DFT results

Formula & Space group & System & experiment & Method & Result \\
\hline
Nb3AlC2 & P63/mmc & - & - & r2SCAN & ρ$_{calc}$ 6.79 g/cm3; energy relative to competing phases 0 meV/atom; E$_{coh}$ 6.99 eV/atom; N(E$_F$) 0.24 per eV per atom \\
GeHfO$_4$ & I4$_1$/amd, No. 141 & - & - & HSE06 & calculated smallest direct band-gap energy E$_g$,dir 6.26 eV \\
HZr$_{16}$ & P3m1, No. 156 & NSP calculation & - & r2SCAN & ρ$_{calc}$ 6.38 g/cm3; E$_{coh}$ 5.50 eV/atom; N(E$_F$) 0.864 per eV per atom \\
CuPt-ordered Ga$_{0.5}$Al$_{0.5}$As & - & - & - & HSE06 & calculated smallest direct band-gap energy E$_g$,dir 1.77 eV \\
Hf4C3N & R-3m & (01-18) surface & - & r2SCAN & surface formation energy 1.81 J/m² \\
Ag$_2$BeSnTe$_4$ & I$\bar{4}$2m, No. 121 & point defect H$_{\mathrm{i}}$ & - & r2SCAN+rVV10 & E$_b$ of one added H atom -0.94 eV; excess volume of the cell with one added H atom over the pristine cell 15.6 Å^3; net cell magnetic moment change ΔM for one added H atom 0.00 μB \\
Nb$_3$Te$_4$ & P6$_3$/m, No. 176 & - & volume 25.69 Å³/atom (diffraction) & r2SCAN+rVV10 & mean atomic volume 26.0 Å3/atom \\
AcO$_4$Ta & Cmc2$_1$, No. 36 & - & - & r2SCAN & ΔH$_f$ -3.53 eV/atom \\
Ba$_3$P$_4$Sn$_2$ & P2$_1$/c, No. 14 & - & - & r2SCAN+rVV10 & bulk modulus B 43 GPa \\
(11$\bar{2}$0)-oriented ordered ZnTe$_{0.2}$Se$_{0.8}$ surface & R3m, No. 160 & - & - & r2SCAN+rVV10 & ionization potential 5.61 eV \\
(021)-oriented BiF$_4$Nb$_8$O$_{28}$Ta$_3$ surface & Cmmm, No. 65 & - & - & r2SCAN & surface formation energy 0.74 J/m² \\
(100)-oriented RuTa$_4$ surface & I4/m, No. 87 & - & - & r2SCAN+rVV10 & vacuum work function 3.95 eV \\